Compound & Symmetry & System & Theory & Remark & Static ε$_{r}$ & lab value \\
\hline
trigonal NaLiNb$_{2}$S$_{4}$ & P-3m1 & - & PBEsol & - & 14 & - \\
Mg3Cd3S4Se2 & P3m1 & - & PBEsol & - & 8 & - \\
PbHg3S4 & P-43m & - & PBEsol & - & 18 & - \\
monoclinic YTeS & Cm & - & PBEsol & doubtful & 24 & - \\
LiNaBi2S4 & P2/m & - & PBEsol & - & 116 & - \\
monoclinic Cs$_{2}$UO$_{2}$Cl$_{4}$ & C2/m & under biaxial strain of +0.75% in the (001) plane & PBEsol & - & 7 & - \\
trigonal B$_{2}$PAs & P3m1 & under biaxial strain of -1.2% in the (0001) plane & PBEsol & - & 10 & - \\
BeCdSiO4 & I-4 & - & PBEsol & - & 8 & - \\
cubic LuF$_{3}$ & Pm-3m & - & PBEsol & - & 6 & LuF3 (Pnma): static permittivity = 9.629 (along b, 295 K, polarized infrared reflectance) \\
tetragonal HfZrO$_{4}$ & P-4m2 & - & PBEsol & - & 55 & Hf0.5Zr0.5O2 (alloy, mixed orthorhombic/tetragonal): static permittivity = 61 (298 K, 10 nm ALD film, oxygen-deficient (0.1 s ozone dose), 1 kHz, zero bias, small-signal capacitance) \\
CuAu-ordered InGaP$_{2}$ & P-4m2 & under biaxial strain of +1.2% in the (001) plane & PBEsol & doubtful & 14 & - \\
rhombohedral Mg$_{3}$WO$_{6}$ & R3 & - & PBEsol & - & 15 & - \\
cubic CaPbY$_{4}$O$_{8}$ & F-43m & - & PBEsol & - & 14 & - \\
triclinic C$_{4}$H$_{12}$I$_{4}$N$_{2}$ & P-1 & 4 GPa & PBEsol & - & 10 & - \\
GaBN2 & P-4m2 & - & PBEsol & - & 11 & - \\
rhombohedral ScInN$_{2}$ & R-3m & - & PBEsol & - & 43 & - \\
SbGaF6 & R-3 & - & PBEsol & - & 11 & - \\
orthorhombic Sc$_{2}$O$_{3}$ & Pbca & - & PBEsol & - & 23 & Sc2O3 (bixbyite, Ia-3): static permittivity = 14 \\
Sr2Ca2Sb2S & I4/mmm & - & PBEsol & doubtful & 33 & - \\
BaPbHgO2Br2 & Cm & - & PBEsol & - & 16 & - \\
trigonal MgZn$_{2}$F$_{6}$ & P-31m & - & PBEsol & - & 7 & - \\
cubic LiSrH$_{3}$ & Pm-3m & cell parameters taken from LiBaH$_{3}$ & PBEsol & doubtful & 28 & - \\
RbUO3Cl & P21/m & +1% uniaxial strain along [100] & PBEsol & - & 11 & - \\
KLiPb2S3 & Cm & - & r2SCAN & - & 23 & - \\